zinc-blende AlSb, +3% (111) biaxial strain by DFT-PBE => calculated E_gap 0.60 eV; vs experimental value: unstrained AlSb (F-43m): band gap = 1.68 eV (27 K)
trigonal Cd₂Au₂O₅ (P-3m1, #164) by PBE+D3 => calculated E_gap 0.00 eV
monoclinic Ga₃AlPAs₃ (Cm, #8) by DFT (LDA) => calculated E_gap 0.77 eV
rhombohedral Cu₃TeS₃Cl (R3m, #160) by HSEsol => calculated E_gap 1.67 eV
tetragonal BaCaNb₂O₆ (P4/mmm, #123) by HSE03 => calculated E_gap 0.00 eV
orthorhombic SnAl₂ (Immm, #71), -1.6% (010) biaxial strain by PBE+SOC => calculated E_gap 0.00 eV
cubic KNaO (F-43m, #216), at a pressure of 5 GPa by DFT-PBE => calculated E_gap 2.06 eV
tetragonal CdSn₃O₄ (P4mm, #99), lattice parameters set to ZnSn₃O₄ values by HSE06@PBE => calculated E_gap 0.65 eV
cubic perovskite BaTiO₃, +2.25% shear deformation between [001] and [110] by PW91 => calculated E_gap 1.72 eV; vs experimental value: unstrained BaTiO3 (Pm-3m): band gap = 3.41 eV (thermal gap from high-temperature equilibrium conductivity (above 600 C), conductivity minimum vs PO2)
monoclinic Ti₃SiO₈ (C2/m, #12), lattice parameters set to Sn₃SiO₈ values by optB88-vdW => calculated E_gap 1.25 eV
WGeC2 (P3m1) by DFT-PBEsol => calculated E_gap 0.00 eV
monoclinic AuCu₃Ge₄ (P2/m, #10), lattice parameters set to AuCu₃Sn₄ values by DFT-PBEsol => calculated E_gap 0.00 eV
cubic Zr₃Tl (Pm-3n, #223) by LDA (VWN) => calculated E_gap 0.00 eV; vs experimental value: band gap = 0 eV (A15, a metal, no gap)
hexagonal K₃Bi (P6₃/mmc, #194), lattice parameters set to K₃Sb values by DFT-HSE06 => calculated E_gap 0.64 eV
K3NaTe2O6 (P-3), -3.6% biaxial strain in the (0001) plane by DFT-HSE06 => calculated E_gap 4.73 eV
monoclinic Sc₃GaN₄ (C2/m, #12) by PBE0 => calculated E_gap 2.34 eV
orthorhombic Y₃GaO₆ (Cmc2₁, #36), uniaxially strained by +1% along [001] by DFT-PBE => calculated E_gap 3.92 eV; vs experimental value: unstrained Y3GaO6 (Cmc21): band gap = 5.49 eV (powder, UV-visible absorption)
WMo3S5Se3 (Pm), +1% uniaxial strain along [010] by DFT-PBE => calculated E_gap 0.74 eV
orthorhombic WGeSi (Amm2, #38), uniaxially strained by -1% along [010] by DFT-PBE => calculated E_gap 0.00 eV
hexagonal TaCuS₂ (P6₃mc, #186), +3% (0001) biaxial strain by DFT (LDA) => calculated E_gap 0.00 eV
In4Ga2P3As3 (Cm), -2.25% uniaxial strain along [001], other dimensions held by HSE06@PBE => calculated E_gap 1.05 eV
trigonal WMoAl₁₀ (P312, #149), at a pressure of 16 GPa by DFT-PBEsol => calculated E_gap 0.00 eV
HfPtS₂Se₂, ultrathin sheet, in-plane εxx = εyy = +3.2% by DFT (LDA) => calculated E_gap 0.68 eV
CaZnC2O6 (R-3) by DFT-r2SCAN => calculated E_gap 4.73 eV
rhombohedral Pb₅Zr₃Ti₂O₁₅ (R3m, #160), +1.2% (0001) biaxial strain by DFT (LDA) => calculated E_gap 2.54 eV
C15 NbCr₂, -1% (111) biaxial strain by LDA (VWN) => calculated E_gap 0.00 eV
In4AsN3 (Cm) by LAK => calculated E_gap 0.00 eV
orthorhombic Ni₂AlAs (Pmc2₁, #26), +1% (100) biaxial strain by r²SCAN+rVV10 => calculated E_gap 0.00 eV
zinc-blende SiGe by HSE06@PBE => calculated E_gap 1.09 eV; vs experimental value: Si0.5Ge0.5 (alloy, amorphous): optical gap = 1.43 eV (film, hydrogenated a-Si,Ge:H, about 50 at.% Ge, magnetron sputtered, Tauc plot)
orthorhombic SrCaSbI (Pmmm, #47) by HSE06+D3(BJ)+SOC => calculated E_gap 0.00 eV
vacancy-ordered double perovskite Cs₂PbCl₆, at a pressure of 6 GPa by DFT-HSE06 => calculated E_gap 1.95 eV
rhombohedral Sc₂InAl₂N₅ (R-3m, #166), uniaxially strained by -1% along [0001] by DFT-PBEsol => calculated E_gap 1.35 eV